Simulation summary

r²SCAN predicts that C14 Laves phase ThMn2 (P63/mmc) has a shear modulus of 49 GPa and an elastic modulus (E) of 116 GPa. r²SCAN gives AlPdSc2 (Fm-3m, #225) a vF (rms) of 5.54 10⁵ m/s, an a-axis plasma frequency of 5.01 eV, a b-axis plasma frequency of 5.01 eV and an ωp,c of 5.01 eV. Boltzmann equation in PET-OMat, on a structure that the potential relaxed and DFT didn't predicts that CrIn3O6 (Ia-3, #206) (temperature: 300) (remark: without scattering by spins) has a κL along b at 300 K (BTE, MLIP) of 12.00 W/mK and a lattice thermal conductivity κL in the c direction at 300 K from the phonon BTE with a machine learning interatomic potential of 12.00 W/mK. r2SCAN+rVV10, from the Fermi surface gives GaSn3Sr4 (Pmm2, #25) an average plasma frequency of 2.10 eV. r²SCAN predicts that C15 CaRh2 has a formation energy of -0.45 eV per atom. Boltzmann equation in r2SCAN, with P's mass set to 74.9 predicts that Ge3NaP3 (Pmc21, #26) (temperature: 300, mass of: P, mass: 74.9) has a share of κ_lat due to interband phonon tunnelling at 300 K (r2SCAN, Boltzmann equation, mass substitution on one element) of 2.46 %, a 4-phonon to total scattering rate ratio τ_4ph⁻¹/τ_tot⁻¹ for heat-carrying modes with one element's mass rescaled (phonon BTE, r2SCAN, 300 K) of 10.3 %, a phonon mean free path at 50% cumulative lattice thermal conductivity at 300 K (BTE, r2SCAN, one element's mass changed) of 27.9 nm, a lattice thermal conductivity along the a axis at 300 K from the Boltzmann transport equation in r2SCAN with the atomic mass of one element changed of 9.18 W/mK, a r2SCAN lattice thermal conductivity κ_lat in the b direction at 300 K from the Boltzmann transport equation with one element's mass altered of 0.70 W/mK and a r²SCAN Boltzmann transport lattice thermal conductivity κ_lat along c at 300 K with an artificial mass for one element of 1.83 W/mK. In the lab, AlSb (F-43m) shows a thermal conductivity of 0.57 W/(cm K) (300 K, lattice part) and a thermal conductivity of 0.6 W/(cm K) (298 K, lattice part). r2SCAN+rVV10 predicts that AlSb (aluminum antimonide) has a lattice thermal conductivity along the a axis at 300 K from the Boltzmann transport equation with r2SCAN of 56.30 W/mK, a b-axis κl at T = 300 K obtained by solving the BTE with the r²SCAN functional of 56.30 W/mK, a c-axis κ_lat at 300 K from first-principles Boltzmann transport (r²SCAN) of 56.30 W/mK, a thermal-conductivity-weighted median phonon mean free path at 300 K from r2SCAN BTE calculations of 322.8 nm, a Tr(κL)/3 of the isotopically pure material at 300 K (BTE, r2SCAN functional) of 58.70 W/mK and a Γ_4ph/Γ_total of heat-carrying phonons (r2SCAN+vdW, 300 K) of 21.2 %. r²SCAN predicts that CdCu2Se2SnTe2 (C2, #5) (temperature: 300) has a Γ_4ph/Γ_total of heat-carrying phonons at 300 K (r2SCAN, BTE) of 15.3 % and a thermal-conductivity-weighted median phonon mean free path at 300 K from r2SCAN BTE calculations of 120.4 nm. r²SCAN gives LaSi4Sr (I-4m2, #119) a formation energy of -0.57 eV per atom. r²SCAN predicts that Bi3In4Pb (I4/mcm, #140) has a shear modulus of 10 GPa and an elastic modulus (E) of 27 GPa. r²SCAN gives a (311)-oriented surface of double perovskite Ba2InO6Sb (remark: may be polar) a surface energy σ of 1.35 J/m2. HSE gives trirutile-type magnesium tantalate a highest principal lattice thermal conductivity at 300 K from the Peierls–Boltzmann equation with the HSE06 hybrid functional of 6.86 W/mK. r²SCAN gives Fe5Mn2 (P-1, #2) a formation energy of 0.11 eV per atom. Boltzmann equation in r2SCAN, with Zn's mass set to 9 gives ordered Cd0.5Zn0.5S (P-4m2, #115) (temperature: 300, mass of: Zn, mass: 9.0) a share of κ_lat due to interband phonon tunnelling at 300 K (r2SCAN, Boltzmann equation, mass substitution on one element) of 0.58 %, a 4-phonon to total scattering rate ratio τ_4ph⁻¹/τ_tot⁻¹ for heat-carrying modes with one element's mass rescaled (phonon BTE, r2SCAN, 300 K) of 13.6 %, a phonon mean free path at 50% cumulative lattice thermal conductivity at 300 K (BTE, r2SCAN, one element's mass changed) of 91.2 nm, a lattice thermal conductivity along the a axis at 300 K from the Boltzmann transport equation in r2SCAN with the atomic mass of one element changed of 13.91 W/mK, a r2SCAN lattice thermal conductivity κ_lat in the b direction at 300 K from the Boltzmann transport equation with one element's mass altered of 13.91 W/mK and a r²SCAN Boltzmann transport lattice thermal conductivity κ_lat along c at 300 K with an artificial mass for one element of 10.73 W/mK. r2SCAN+rVV10 predicts that AuRbS (Cmcm, #63) has a formation energy of -0.85 eV per atom. r²SCAN gives AlCaO6ScSi (P21/c, #14) an average volume per atom of 11.7 Å³/atom. r²SCAN gives Te5ThTlV (Pmma, #51) a net magnetic moment μ of 0.00 μ_B/atom. r2SCAN+rVV10 gives S2TeY4 (R-3m, #166) a shear modulus of 36 GPa and an elastic modulus (E) of 92 GPa. r²SCAN predicts that a (110)-oriented surface of Ba2S (P4/nmm, #129) has a surface energy σ of 0.33 J/m2. r2SCAN+rVV10 gives a (113)-oriented surface of ordered HgTe0.75Se0.25 (P-4m2, #115) a surface energy σ of 0.30 J/m2. GGA-PBEsol gives SiTeS (P21/c) a net magnetic moment μ of 0.00 μ_B/atom. r²SCAN gives HfNiBi (F-43m) an average volume per atom of 20.0 Å³/atom. GGA-PBEsol gives a (201)-oriented surface of ordered Zr0.25Ti0.75N (Cmmm, #65) a vacuum work function of 2.73 eV. r²SCAN gives a (201)-oriented surface of GeRhSc (Pnma, #62) a vacuum work function of 3.95 eV. r²SCAN predicts that ordered Ga0.25Al0.75N (Pm, #6) has a theoretical Kane energy EP of the lowest direct interband transition of 8.33 eV. G0W0 with spin-orbit coupling gives HfSnO4 (Cmmm) a theoretical energy gap of 4.69 eV. In experiments on FeRh2Sn (I4/mmm), the saturation moment per atom is 0.925 μB. r²SCAN predicts that tetragonal Heusler FeRh2Sn has a max. atomic moment of 3.38 μB, a Js of 0.81 T and an absolute value of the spin polarization at EF of 8 %. r2SCAN's bands fitted to HSE06's (with spin-orbit coupling) gives BiSe3Y (R3m, #160) a band-gap energy of the bands employed, from HSE06 with spin-orbit coupling (SOC) of 0.71 eV. r²SCAN predicts that Mo2Si (I4/mcm, #140) has a formation energy of -0.32 eV per atom. r2SCAN+rVV10 gives the (310) surface of La4Te3S (Pm-3m) a surface energy σ of 0.74 J/m2. G₀W₀@r2SCAN, with spin-orbit coupling where it matters, averaged at 300 K, over all directions predicts that Ca10InNb5O24 (P1) has a mean effective mass of conduction electrons from one-shot GW of 2.29 m₀. r2SCAN+rVV10 gives Zn3BeS4 (I-42m) a crystal density of 3.85 g/cm^3, an energy relative to competing phases of 10 meV atom⁻¹ and a cohesive energy Ec of 3.68 eV per atom.